We ran PBE on C3 Nb2 Ta1 (001) [Immm, no. 71] (9.5 Å film) and found that its γ<sub>surf</sub> is 2.9 J/m^2.
When Hg2 Mg3 Se6 Zn1 [P1, no. 1] is calculated with PBEsol, the mean atomic volume is 26 Å3/atom.
When beta-Si<sub>3</sub>N<sub>4</sub> (0001) (5.8 Å film) is calculated with optB88-vdW, the IP is 6.3 eV.
When a two-dimensional (2D) nanosheet of I1 In1 Te1 [P2<sub>1</sub>/c, no. 14] (1 layer) is calculated with revPBE+D3(BJ), the E<sub>vac</sub> − E<sub>CBM</sub> is 4.3 eV.
We ran PBEsol on Au1 Sb2 Sn2 (100) [Aea2, no. 41] (9.9 Å film) and found that its average nearest-neighbor distance ⟨d<sub>NN</sub>⟩ is 2.745 angstrom, its slab thickness between the outermost nuclei is 8.569 angstrom and its minimum nearest-neighbour distance is 2.711 angstrom.
We ran PBE on O5 Ta2 [Pmmn, no. 59] (remark: doubtful: it includes the strain energy of another functional's geometry) and found that its formation energy is -2.9 eV atom⁻¹. In the lab, O5 Ta2 (phase not stated) shows a formation enthalpy of -2020 kJ/mol.
When As2 Ga2 In1 Sb1 (11-20) [P3m1, no. 156] (8.5 Å film) is calculated with r²SCAN+D3(BJ) (remark: doubtful: it includes the strain energy of another functional's geometry), the γ<sub>surf</sub> is 0.5 J/m^2.
When a two-dimensional (2D) nanosheet of Cd1 Cl2 [R-3m, no. 166] (3 layers) is calculated with PBE+D3(BJ), the calculated energy band gap is 3.6 eV. Experiment gives bulk Cd1 Cl2 (R-3m) a band gap of 6.4 eV (single crystal, near-normal-incidence reflectance).
When N3 Nb1 Ti2 (001) [I4/mmm, no. 139] (12.8 Å film) is calculated with WC, the density of states within about 0.2 eV of the Fermi energy is 0.470 states/eV per atom.
We ran rev-vdW-DF2 on baddeleyite-type TiO<sub>2</sub> (100) (4.7 Å film) and found that its E<sub>vac</sub> − E<sub>CBM</sub> is 5.5 eV. In the lab, TiO2 (phase not stated) shows an electron affinity of 4 eV.
When As1 Nb1 P1 Ta1 [Imm2, no. 44] is calculated with PET-OMat-S (machine-learned potential) (remark: without LO-TO splitting), the highest Γ-point phonon frequency is 367 cm^-1.
When HfTaRu2O8 [C2/m] is calculated with HSE06, the magnetization M is 0.2 μ_B/atom.